Calculated properties

orthorhombic TaWSi4 (tantalum tungsten silicide) (Cmmm, no. 65), V_Si^0 (next to 5 Si, 3 Ta and 2 W), vs. pure elements, 36 atoms/cell / r²SCAN / defect formation energy 3.05 eV
rhombohedral YIn2GaO6 (yttrium indium gallium oxide) (R3, no. 146) / AM05 / computed widest gap near the Fermi level 1.996 eV / computed gap between filled and empty levels 1.996 eV
trigonal ordered Si0.5Ge0.5 (P3m1, no. 156) / GGA-PBEsol / lattice constant a 3.924 Å / lattice constant c 12.85 Å
MgSnP2 (I-42d) / GGA-PBE / volume 25.5 Å³ per atom
w-aluminum nitride / GGA-PBE / volume 10.6 Å³ per atom [experiment: volume = 10.43 Å³/atom (diffraction)]
hexagonal Hg-Li compound Hg3Li (P63/mmc, no. 194), (0001) facet, 7.2 Å thin film / GGA-PBEsol (remark: doubtful) / density of states within about 0.2 eV of the Fermi level 0.587 states/eV per atom
hexagonal Mn-Co compound MnCo (P-6m2, no. 187), (11-20) facet, 8.5 Å thin film / GGA-PBEsol (remark: doubtful) / work function 4.48 eV
tetragonal gallium arsenide (I-4m2, no. 119), at a (001) biaxial strain of +3% / GGA-PBEsol (remark: doubtful) / lattice constant c 5.497 Å
Cu4OSe (P-43m), (110) surface, 13.2 Å film / GGA-PBE / ionization potential 5.07 eV
rhombohedral Ga5AlN6 (gallium aluminum nitride) (R3, no. 146), C_N (site 2 of 4), 1 of 24 replaced / GGA-PBEsol (remark: doubtful: the moment doesn't fit the electron count, so bands are partly filled on this k-mesh) / net spin moment of the cell 0.744 μB / largest spin moment on one atom 0.127 μB
orthorhombic ordered Hf0.5Zr0.5O2 (Cmmm, no. 65), (010) facet, 3.5 Å thin film / GGA-PBEsol / work function 5.44 eV
rock-salt lead selenide, (001) facet, 15.6 Å thin film / HSE06 / computed band gap 1.22 eV [experiment: bulk PbSe (Fm-3m): band gap = 0.27 eV (approximate)]